Calculations on Ta4NiPt3Si4 (P-43m) with GGA-PBEsol yield a volume of 17 Å³ per atom. With SCAN+rVV10, we obtain for AlInGa4Te3S3 (Cm) a volume of 26 Å³ per atom. Calculations on Pt2SSe2Te (P21) with r2SCAN+rVV10 yield a volume of 24 Å³ per atom. With OFR2, we obtain for Mg3CdB8 (P6/mmm) a volume of 10 Å³ per atom. Calculations on Mg2Zn3SSe4 (Cm) with GGA-PBEsol yield a volume of 23 Å³ per atom. Calculations on HfNi8 (I4/mmm) with PET-OMat-S (machine-learned potential) yield a volume of 12 Å³ per atom. Calculations on Ca3YHf2As6 (C2/m) with MACE-MPA-0 (machine-learned potential) yield a volume of 24 Å³ per atom. Calculations on CdZn4Te5 (Cm) with r²SCAN yield a volume of 30 Å³ per atom. With r²SCAN, we obtain for Ni2Pt2AlSi7 (Fmm2) a volume of 15 Å³ per atom. With PET-OMAD-S (machine-learned potential), we obtain for BaSrPdAg (F-43m) a volume of 28 Å³ per atom. With GGA-PBEsol, we obtain for MgCd3Zn2S6 (P31m) a volume of 22 Å³ per atom. Calculations on Cu2CdSiTe4 (Fmm2) with HSE06 yield a volume of 28 Å³ per atom. With r²SCAN, we obtain for Heusler ErPd2In a volume of 19 Å³ per atom. In the lab, it shows a volume of 18.63 Å³/atom (diffraction). Calculations on V5Al3 (I-4m2) with GGA-PBEsol yield a volume of 14 Å³ per atom. With r²SCAN, we obtain for K4ICl3 (Pm-3m) a volume of 35 Å³ per atom. With HSE06, we obtain for BaZnS2 (P42/m) a volume of 32 Å³ per atom. Calculations on WMoPt4 (P4/mmm) with GGA-PBEsol yield a volume of 15 Å³ per atom. Calculations on Cu3GeO4 (Pmn21) with r²SCAN yield a volume of 12 Å³ per atom. Calculations on HfPdCuSi2 (I-4m2) with GGA-PBEsol yield a volume of 15 Å³ per atom. With HSE06, we obtain for Fr4RbBr5 (Immm) a volume of 51 Å³ per atom. With PET-MAD-S 1.6 (machine-learned potential), we obtain for Y2Cu3AlGa (Cm) a volume of 18 Å³ per atom. Calculations on VRu8 (I4/mmm) with MACE-MPA-0 (machine-learned potential) yield a volume of 14 Å³ per atom. With HSE06, we obtain for TaPd5Ag2 (Fmmm) a volume of 16 Å³ per atom. Calculations on WSnS3Se (Imm2) with r2SCAN+SOC yield a volume of 23 Å³ per atom. With GGA-PBEsol, we obtain for NaAg11Sb4O16 (P2) a volume of 14 Å³ per atom. Calculations on Eu4Zn7CuGa8 (I-42m) with PET-OMat-S (machine-learned potential) (remark: not the ground state) yield a volume of 20 Å³ per atom. With PET-OMat-S (machine-learned potential), we obtain for FeRhNi2 (I4/mmm) a volume of 12 Å³ per atom. With MACE-MPA-0 (machine-learned potential), we obtain for calcium iridate (Cmcm) a volume of 12 Å³ per atom. Measurements on CaIrO3 (Cmcm) find a volume of 11.34 Å³/atom (diffraction). With r2SCAN+D3(BJ), we obtain for Sr2ZnAl3 (Cm) a volume of 24 Å³ per atom. With AM05, we obtain for Sr3Mg2 (P4/mmm) a volume of 38 Å³ per atom. With r2SCAN+D4, we obtain for La3LuO6 (Cm) a volume of 15 Å³ per atom. With GGA-PBEsol, we obtain for K2HF (R-3m) a volume of 20 Å³ per atom.